DFT results

DD-RSH-CAM with spin-orbit coupling run on Rb2KBiBr6 in I4/m, No. 87 finished: calculated VBM–CBM gap = 4.87 eV
r2SCAN meta-GGA run on γ-MnO2 in C2/m finished: volume = 9.6 Å³ per atom [measured: volume 9.73 Å³/atom (diffraction)]
r2SCAN meta-GGA run on Na2Li3AuS3 in Aem2 finished: volume = 19.1 Å³ per atom
r2SCAN meta-GGA run on YMn2B2 in I4/mmm, No. 139 finished: formation energy = -0.38 eV per atom
r²SCAN+rVV10 run on LiCuNbBr7 in C2, No. 5 finished: volume = 27.0 Å³ per atom
r²SCAN+D4 run on red mercuric iodide finished: density = 6.09 g/cc, energy above the convex hull of competing phases = -70 meV per atom [measured: density 6.4 g/cm³ (300 K)]
r2SCAN meta-GGA run on FeCu3Sb2 in I-42d, No. 122 finished: volume = 18.3 Å³ per atom
r2SCAN meta-GGA run on LiCrSe2 in P6_3mc, No. 186 finished: maximum magnetic moment on an individual atom = 2.95 μB, magnetization = 0.47 T, FM stabilisation energy against the most favourable competing order = 1 meV per magnetic atom
r²SCAN+D4 run on CH9P2O2N in P1, No. 1 finished: formation energy = -0.50 eV per atom
r2SCAN meta-GGA run on Mn3Co6Sn2As in Cmcm, No. 63 finished: maximum magnetic moment on an individual atom = 3.44 μB, magnetization = 1.22 T, magnitude of the spin polarisation P at the Fermi energy = 62 %, FM stabilisation energy against the most favourable competing order = 87 meV per magnetic atom
r2SCAN meta-GGA run on HfSn(BO3)2 in R-3, No. 148 finished: calculated minimum vertical gap between the valence and conduction bands = 4.13 eV
r²SCAN+U run on Ba3Fe2O6 in P-1, No. 2 finished: volume = 19.0 Å³ per atom
r2SCAN meta-GGA run on Sc2RuGe2 in C2/m, No. 12 finished: bulk modulus = 118 GPa
r2SCAN meta-GGA run on K2LiScH6 in Fm-3m, No. 225 finished: density = 1.62 g/cc, energy above the convex hull of competing phases = 58 meV per atom, cohesive energy E_c = 2.52 eV per atom
r²SCAN+rVV10 run on Pd3Au2 in C2/m, No. 12 (remark: the magnetic order is undecided) finished: magnetic moment per atom = 0.06 μB per atom
HSE06 hybrid DFT run on Pt4Si3P2S3 in R3, No. 146 finished: calculated minimum vertical gap between the valence and conduction bands = 2.10 eV, density = 8.91 g/cc, energy above the convex hull of competing phases = 21 meV per atom
r2SCAN meta-GGA run on CaEu4F10 in Immm, No. 71 (remark: the magnetic order is undecided) finished: magnetic moment per atom = 1.87 μB per atom
DFT (PBE) run on Ag3VS4 in P-43m, No. 215 finished: volume = 27.3 Å³ per atom
HSE06 hybrid DFT run on Cd3PI3 in Pm, No. 6 finished: calculated VBM–CBM gap = 2.31 eV
r²SCAN+rVV10 run on YMg3As3 in R3m, No. 160 finished: formation energy = -1.02 eV per atom
r²SCAN+D4 run on GaAlTe2 in Cm, No. 8 finished: magnetic moment per atom = 0.00 μB per atom
optB86b-vdW run on thallium indium diselenide in Cmc2_1, No. 36 finished: formation energy = -0.47 eV per atom
DFT (PBE) run on Ca2PtSi in Cmcm, No. 63 finished: formation energy = -0.76 eV per atom
r2SCAN meta-GGA run on aluminum monoxycarbide in P-6m2, No. 187 finished: magnetic moment per atom = 0.00 μB per atom
HSE06 hybrid DFT run on LiY2CuTe4 in R3m finished: calculated minimum vertical gap between the valence and conduction bands = 2.08 eV
r2SCAN meta-GGA run on K4NbSb3O12 in R-3m, No. 166 finished: calculated VBM–CBM gap = 2.93 eV
r²SCAN+rVV10 run on RbRu3O6 in P-1, No. 2 finished: density = 5.38 g/cc, energy above the convex hull of competing phases = 40 meV per atom, cohesive energy E_c = 5.06 eV per atom
DFT (PBE) run on CsCl-type thallium bromide finished: density = 7.09 g/cc, energy above the convex hull of competing phases = 45 meV per atom, cohesive energy E_c = 2.53 eV per atom [measured: density 7.453 g/cm³ (CsCl type, powder, 301 K, X-ray diffraction), cohesive energy 2.4 eV per atom]
r²SCAN+rVV10 run on Sc2ClF5 in Cmmm, No. 65 finished: magnetic moment per atom = 0.00 μB per atom
HSE06 hybrid DFT run on Bi2ThO4Se in P4/mmm, No. 123 finished: calculated minimum vertical gap between the valence and conduction bands = 1.55 eV
r2SCAN meta-GGA run on NaPuF4 in P3, No. 143 (remark: the magnetic order is undecided) finished: maximum magnetic moment on an individual atom = 4.47 μB, magnetization = 0.73 T, FM stabilisation energy against the most favourable competing order = 0.0 meV per magnetic atom
HSE06 hybrid DFT run on MgBeScF7 in R3, No. 146 finished: calculated VBM–CBM gap = 9.29 eV